DFT results

Within r2SCAN meta-GGA, orthorhombic Y₄ZnGa₃ in #44 is found to have a C44 of 49.9 GPa, a C55 of 41.0 GPa and a C66 of 71.2 GPa.
tetragonal Ca₂Pt₄SnSi₃ in #115 was studied in r2SCAN meta-GGA, where its unscreened intraband plasma energy equals 4.76 eV, its minimum Drude plasma frequency over polarization directions equals 2.25 eV, its lowest plasmon energy equals 16.47 eV, its plasmonic figure of merit −ε′/ε″ at 633 nm equals 0.64, its percentage of solar radiation absorbed by an opaque slab equals 35 % and its luminous transmittance of a 10 nm thick film equals 35 %.
hexagonal silver chromium disulfide in #194 was studied in r2SCAN shifted to the HSE06 gap, where its ordinary refractive index at 589 nm equals 3.13 and its RI at 589 nm (along c) equals 3.18.
Within r2SCAN meta-GGA, orthorhombic CuTaSe₃ in #62 is found to have an energy offset between the first and second valence bands of 0.00 eV.
Within r2SCAN meta-GGA, trigonal SrCd₂P₂ in #164 is found to have a hole eff. mass (ab plane) of 0.36 m_0 and an effective mass of holes in the c direction of 0.71 m_0.
Within r2SCAN meta-GGA, HfZr2 in Cmcm is found to have a n(Hf 5d) per atom summed over filled states of 3.0, an EF-referenced center of mass of the occupied Hf 5d partial DOS of -1.62 eV, a n(Zr 4d) per atom summed over filled states of 3.1 and an EF-referenced center of mass of the occupied Zr 4d partial DOS of -1.62 eV.
Within r2SCAN meta-GGA, triclinic Pd₄Ag₇Au in #2 is found to have an average net Bader charge per Pd atom of -0.15 e, an average net Bader charge per Ag atom of 0.12 e and an average net Bader charge per Au atom of -0.27 e.
Within r2SCAN meta-GGA, monoclinic ZnSeF in #5 is found to have a n(Zn 3d) per atom summed over filled states of 10, a mean energy of the filled zinc 3d states measured from the valence band edge of -5.38 eV, a n(Se 4p) per atom summed over filled states of 4.5, a mean energy of the filled selenium 4p states measured from the valence band edge of -2.11 eV, a n(F 2p) per atom summed over filled states of 5.8 and a mean energy of the filled fluorine 2p states measured from the valence band edge of -3.98 eV.
Within r2SCAN meta-GGA, Zr3NiGe3 in C2/m is found to have a Ni-site Vzz of -1.82 ×10²¹ V/m², a ηQ(Ni) of 0.81, a size of the Ni NMR quadrupolar coupling CQ of 7.14 MHz and a highest NQR transition frequency for Ni of 3.94 MHz.
Within r2SCAN meta-GGA, tetragonal La₂Pt₃Ga₄Al in #115 is found to have an average net Bader charge per La atom of 1.63 e, an average net Bader charge per Pt atom of -1.50 e, an average net Bader charge per Ga atom of 0.03 e and an average net Bader charge per Al atom of 1.16 e.
cubic V₃Fe in #225 was studied in r2SCAN meta-GGA, where its n(V 3d) per atom summed over filled states equals 4.0, its EF-referenced center of mass of the occupied V 3d partial DOS equals -1.61 eV, its n(Fe 3d) per atom summed over filled states equals 6.8 and its EF-referenced center of mass of the occupied Fe 3d partial DOS equals -2.45 eV.
monoclinic K₂Pu₂ZrSe₆ in #12 was studied in r2SCAN+rVV10, where its effective density of states at the valence band edge at 300 K equals 1.6e+19 per cm³, its energy separation to the next valence band of the same spin equals 0.17 eV and its magnitude of the VBM offset between spin channels equals 1.28 eV.
Within r2SCAN+rVV10, tetragonal SrCuAgSb₂ in #119 is found to have a minimum silver–antimony bond distance d_min of 2.72 Å, a minimum copper–antimony bond distance d_min of 2.72 Å and a minimum strontium–antimony bond distance d_min of 3.54 Å.
monoclinic Sr₅LaTe₆ in #12 was studied in r2SCAN+rVV10, where its V/N equals 36.2 A^3/atom.
CoRh2Ga3 in P4/mmm was studied in r2SCAN meta-GGA, where its Co-site Vzz equals 1.32 ×10²¹ V/m², its ηQ(Co) equals 0.74, its size of the Co NMR quadrupolar coupling CQ equals 13.4 MHz, its highest NQR transition frequency for Co equals 2.71 MHz, its Rh-site Vzz equals 1.71 ×10²¹ V/m² and its ηQ(Rh) equals 0.57.
Within r2SCAN+rVV10, monoclinic BiZnO₂F in #11 is found to have a shear modulus of elasticity of 26.3 GPa, an E of 67.7 GPa, a ν of 0.29, a ρ of 7.55 g cm⁻³, a B of 36.4 GPa and a universal anisotropy index A^U of 5.4.
TiMoAs4 in Cm was studied in r2SCAN meta-GGA, where its reflectivity (450 nm) equals 52 %, its reflectivity (550 nm) equals 50 %, its reflectivity (633 nm) equals 52 % and its reflectivity (650 nm) equals 53 %.
C4H13Cl2N5O2 in C2/c was studied in r2SCAN+rVV10, where its hull distance equals 75 meV atom⁻¹, its energy of cohesion equals 4.14 eV atom⁻¹ and its ρ equals 1.55 g cm⁻³.
Within r2SCAN meta-GGA, orthorhombic Eu₃O₄Br in #63 is found to have a formation energy from the elements of -2.96 eV atom⁻¹. In experiments on it, the formation enthalpy is -2500 kJ/mol (give or take 0.028, at 298 K, from vapour pressures by Knudsen effusion).
monoclinic Ca₂Ni₂Sn in #15 was studied in r2SCAN meta-GGA, where its Ca 3d PDOS at EF (states/eV/Ca atom) equals 0.36, its Ni 3d PDOS at EF (states/eV/Ni atom) equals 0.79, its Sn 5s PDOS at EF (states/eV/Sn atom) equals 0.031 and its Sn 5p PDOS at EF (states/eV/Sn atom) equals 0.78.
Within r2SCAN meta-GGA, monoclinic Hf₂Pd₃Cu₄ in #12 is found to have a mean interband ε″ (800–2500 nm) of 27.
Within r2SCAN meta-GGA, tetragonal YAuAl₃ in #107 is found to have a spectral extent of optical hyperbolicity of 0.00 eV and a mean interband ε″ (800–2500 nm) of 35.
Within r2SCAN meta-GGA, Ca2CuIn6Sn2 in P4/mmm is found to have an ε2^inter(3 eV) of 7.4 and an ε2^inter(5 eV) of 4.1.
Within r2SCAN+rVV10, triclinic C₁₂H₁₂N₈NiO in #2 is found to have a n(N 2p) per atom summed over filled states of 3.3, a mean energy of the filled nitrogen 2p states measured from the valence band edge of -4.57 eV, a n(H 1s) per atom summed over filled states of 0.6 and a mean energy of the filled hydrogen 1s states measured from the valence band edge of -6.70 eV.
Within r2SCAN meta-GGA, monoclinic MnNiSi₂ in #4 (remark: metallic, and in good metals electrons carry most of the heat) is found to have a K/G of 1.68, a longitudinal acoustic velocity of 7.29 km/s, a vt of 4.20 km/s, an average speed of sound of 4.66 km/s, a ΘD of 619 K and a minimum lattice thermal conductivity of 1.7 W/(m K).
Within r2SCAN meta-GGA, Tl6SeO12 in R-3 is found to have an ε2^inter(3 eV) of 2.6 and an ε2^inter(5 eV) of 3.7.
Within r2SCAN meta-GGA, monoclinic Ni₃Pt in #12 (remark: metallic, and in good metals electrons carry most of the heat) is found to have a K/G of 2.13, a longitudinal acoustic velocity of 5.16 km/s, a vt of 2.77 km/s, an average speed of sound of 3.10 km/s, a ΘD of 403 K and a minimum lattice thermal conductivity of 1.1 W/(m K).
Cs3HoEr2Te6 in C2/m was studied in r2SCAN+rVV10, where its density of states effective mass for electrons equals 1.2 m_0, its effective density of states in the conduction band at 300 K equals 3.1e+19 per cm³, its energy difference between the first and second conduction bands equals 0.30 eV, its hole effective mass equals 0.52 m_0, its density of states effective mass of holes equals 1.1 m_0 and its effective density of states at the valence band edge at 300 K equals 2.8e+19 per cm³.
Nb4W3Mn in P4/mmm was studied in r2SCAN meta-GGA, where its Nb 4d PDOS at EF (states/eV/Nb atom) equals 0.48, its W 5d PDOS at EF (states/eV/W atom) equals 0.53 and its Mn 3d PDOS at EF (states/eV/Mn atom) equals 0.81.
K3AcNp2Se6 in C2/m was studied in r2SCAN+rVV10, where its total magnetic moment per atom equals 0.67 μB per atom.
orthorhombic Y₃Sc₂Mg₂ in #65 was studied in r2SCAN meta-GGA, where its largest sphere-integrated spin magnetisation equals 0.27 μB.
Within r2SCAN meta-GGA, orthorhombic HfRh₆Zn₅ in #65 is found to have a n(Hf 5d) per atom summed over filled states of 3.0, an EF-referenced center of mass of the occupied Hf 5d partial DOS of -3.17 eV, a n(Rh 4d) per atom summed over filled states of 8.6, an EF-referenced center of mass of the occupied Rh 4d partial DOS of -2.21 eV, a n(Zn 3d) per atom summed over filled states of 10 and an EF-referenced center of mass of the occupied Zn 3d partial DOS of -6.85 eV.